Computed values

formula, symmetry, system, method, remark, result, measured
(010)-oriented WNbO₄ surface, Cmmm, 3.5 Å slab, DFT-PBE, -, surface energy σ 1.15 J m-2, -
MoSSe, -, atomically thin sheet, DFT (LDA), -, electron band mass 0.49 m₀, -
(010)-oriented HfTaNbC₃ surface, Imm2, 6.7 Å slab, DFT-PBEsol, -, average nearest-neighbor distance 2.176 angstrom; extent of the slab's atomic coordinates along the surface normal 4.596 angstrom; shortest interatomic contact 2.079 angstrom, -
low cristobalite (silica), -, "(100)-oriented surface, 5.0 Å slab", PBE0@PBE, -, theoretical direct band gap 8.543 eV, "bulk SiO2 (P42/mnm): optical gap = 8.75 eV (single crystal, 290 K, optical absorption threshold)"
PbSi2C3, P63mc, "B substituting for C (next to 1 Si), 1 in 18", DFT-PBEsol, doubtful, cell spin magnetic moment 0.207 μB; maximum local spin moment 0.032 μB, -
AlSb, F-43m, "(110) surface, 8.8 Å film", PBEsol+D3(BJ), -, conduction band minimum below the vacuum level 4.18 eV, "electron affinity = 3.6 eV ((110) face, photoelectric threshold minus the band gap)"
Ge₃Si₃N₈, R3̄m, "neutral antisite Ge on the Si sublattice (6-fold site), 28-atom cell, μ_i = μ_i(pure element)", PW91, doubtful: it includes the strain energy of another functional's geometry, E_f 2.54 eV, -
(112̄0)-oriented Mg₂CdZnS₄ surface, P3m1, 6.0 Å slab, DFT-PBE, -, theoretical direct band gap 2.651 eV, -
SnGeSe₄, P2/m, "atomically thin sheet, 2-layer", PBE+D3, -, valence band maximum below the vacuum level 5.68 eV, -
IrCu5, C2/m, "(100) surface, 18.8 Å film", DFT-PBEsol, -, surface energy σ 1.78 J m-2, -
L12 Pd₃Au, -, -, DFT-PBE, doubtful, average Fermi velocity 2.577 10⁵ m/s, -
(112̄0)-oriented NbSiC₂ surface, P6₃mc, 4.8 Å slab, DFT-PBE, -, density of electronic states g(E) within roughly 0.2 eV on either side of the Fermi level 0.230 states/eV per atom, -
antimony trisulfide, R3̄m, "As substituting for S (6-fold site), doped at 1 in 21, biaxially strained by -0.5% in the (0001) plane", PBE+D3(BJ), -, energy of substitution 1.33 eV, -
GaBN2, P3m1, "(11-20) surface, 8.6 Å film", HSE06@PBE, -, theoretical direct band gap 3.307 eV, -
PtNiCuAl2, P3m1, "(11-20) surface, 8.1 Å film", DFT-PBEsol, -, surface energy σ 1.68 J m-2, -
In2Ga2SbP3, R3m, -, SevenNet-l3i5 (machine-learned potential), -, ω_max(Γ) of the simulation cell 354.3 cm^-1, -